In the lab, RuAl (Pm-3m) shows a bulk modulus of 208 GPa (polycrystal, experimental column of Table 8). DFT (PBEsol) gives cubic ruthenium aluminide [P213] a compression modulus of 205 GPa.
DFT (PBE) gives YLuP2O8 [I-4m2] (remark: doubtful: it includes the strain energy of another functional's geometry) an energy relative to the composition-weighted average of LuPO4 and YPO4 in their I41/amd forms of 1.802 meV/atom.
Experimentally, LiNbO3 (R3c) at ambient pressure has a Young's modulus of 170 GPa, a C11 of 201.8 GPa (single crystal, congruent composition), a C12 of 54.72 GPa (single crystal, 299 K) and a C13 of 74.9 GPa (single crystal, congruent composition). Experimentally, LiNbO3 (trigonal, R3c) at ambient pressure has a shear modulus of 66.2 GPa (single crystal, 293 K, Hill average of single-crystal constants, adiabatic, resonance). DFT (PBEsol) gives ferroelectric LN [R3c] (under an applied pressure of 8 GPa) a Voigt–Reuss–Hill shear modulus of 77.95 GPa, a polycrystalline Young's modulus (Hill) of 199.6 GPa, a C11 of 247.8 GPa, a C12 of 92.56 GPa and a C13 of 102.6 GPa.
r²SCAN+SOC predicts that tetragonal NbRuAl2 [I-4m2] has a density of states within about 0.2 eV of the Fermi energy of 0.479 states/eV per atom and a Fermi-surface average of v_F of 4.103 10⁵ m/s.
DFT (PBEsol) predicts that trigonal RhCuAl2 [P3m1] (lattice fixed to that of AgCuAl2) has a Fermi-surface average of v_F of 5.362 10⁵ m/s, a polarization-averaged intraband plasma energy of 6.258 eV, an ω_p (basal plane) of 6.195 eV, a bare c-axis plasma frequency ω_p,c of 6.383 eV, a ρ_0λ averaged over transport directions of 8.677 10⁻¹⁶ Ω m² and an in-plane ρλ product of 8.408 10⁻¹⁶ Ω m².
GLLB-SC predicts that trigonal CaMg2As2 [P-3m1] (lattice fixed to that of CaMg2Sb2) has an electron effective mass of 0.13 m_0.
PET-OMAD-S (machine-learned potential) gives monoclinic SrCd2As2 [C2/m] a Voigt–Reuss–Hill shear modulus of 28.50 GPa, a polycrystalline Young's modulus (Hill) of 72.19 GPa, a highest Gamma-point phonon wavenumber of the calculated cell of 182.3 cm-1, a Poisson's ratio (Voigt–Reuss–Hill average) of 0.266, a longitudinal acoustic velocity (polycrystalline average) of 3.820 km/s and an isotropic aggregate V_S of 2.156 km/s.
DFT-LDA predicts that Heusler TiNi2Sn has a compression modulus of 191 GPa.
PET-OMat-S (machine-learned potential) gives hexagonal YLiGe [P63mc] a compression modulus of 62 GPa.
DFT (PBEsol) predicts that hexagonal Ta2NbN3 [P-6m2] has a C33 of 842.9 GPa, a C44 of 248.6 GPa, a Poisson's ratio (Voigt–Reuss–Hill average) of 0.216, a longitudinal acoustic velocity (polycrystalline average) of 7.287 km/s, an isotropic aggregate V_S of 4.383 km/s and a Θ_D (elastic) of 656.2 K.
DFT (PBEsol) predicts that Ga2AlAs3 [I-4m2] has an isotropic aggregate V_S of 2.967 km/s and a Θ_D (elastic) of 346.0 K.
DFT (PBEsol) predicts that cubic TaMo [Pm-3m] has a ρ of 14.07 g cm⁻³, a mean nearest-neighbor separation of 2.769 Å, an average distance from Mo to its 8 nearest neighbors of 2.769 Å and an average distance from Ta to its 8 nearest neighbors of 2.769 Å.
DFT (PBEsol) predicts that NaInO2 [R-3m] (-0.75% uniaxial strain along [0001]) (remark: doubtful) has a hole effective mass (harmonic mean over directions) of 1.416 m_0.
Measurements on unstrained BP (zincblende, F-43m) find an electron mass of 0.67 m_e (300 K). DFT-LDA gives zinc-blende boron phosphide [F-43m] (ε_biax = -2.4% in the (001) plane) an electron effective mass of 0.31 m_0.
GW (G0W0@PBE) predicts that trigonal AlBP2 [P3m1] has a theoretical E_g^dir of 2.061 eV.
DFT-LDA predicts that MgPb3Se4 [Pm-3m] has a compression modulus of 60 GPa.
When Ti2AlN (P63/mmc) is measured, the density is 4.31 g/cm³ (H phase, 298 K, from X-ray lattice parameters) and a = 2.98, c = 13.61 Å (MAX phase). DFT (PBEsol) gives H-phase Ti2AlN a ρ of 4.411 g cm⁻³, a mean nearest-neighbor separation of 2.250 Å, a lattice constant a of 2.965 Å, a lattice parameter c of 13.53 Å and an average Al-site bond length (12 nearest neighbors) of 2.888 Å.
DFT (PBEsol) gives tetragonal TiWRuIr [P4mm] a density of states within about 0.2 eV of the Fermi energy of 0.958 states/eV per atom, a Fermi-surface average of v_F of 2.823 10⁵ m/s, a Voigt–Reuss–Hill shear modulus of 81.23 GPa, a polycrystalline Young's modulus (Hill) of 219.8 GPa, a C11 of 337.1 GPa and a C12 of 187.8 GPa.
When KF (Fm-3m) is measured, the longitudinal speed of sound is 4.641 km/s (298 K), the transverse speed of sound is 2.587 km/s (298 K) and the Debye temperature is 328 K (NaCl structure, 298 K, from elastic constants, from room-temperature elastic constants). DFT (PBE) gives KF [Fm-3m] a longitudinal acoustic velocity (polycrystalline average) of 4.635 km/s, an isotropic aggregate V_S of 2.633 km/s and a Θ_D (elastic) of 321.3 K.
DFT (PBEsol) predicts that L12 NbZn3 (remark: without LO-TO splitting) has a highest optical phonon frequency at Γ of 249 cm-1.
DFT (PBE) gives Mg6BiSb3 [Cm] a formation energy of -0.34 eV atom⁻¹.
TPSS gives hexagonal TaGa2 [P6/mmm] a density of states within about 0.2 eV of the Fermi energy of 0.490 states/eV per atom and a Fermi-surface average of v_F of 4.578 10⁵ m/s.
DFT (PBE) predicts that tetragonal TiIn2 [I4/mmm] has an average volume per atom of 21.7 Å3/atom.
WC gives hexagonal TiZrN2 [P-6m2] (lattice fixed to that of HfZrN2) (remark: doubtful) a Fermi-surface average of v_F of 3.824 10⁵ m/s.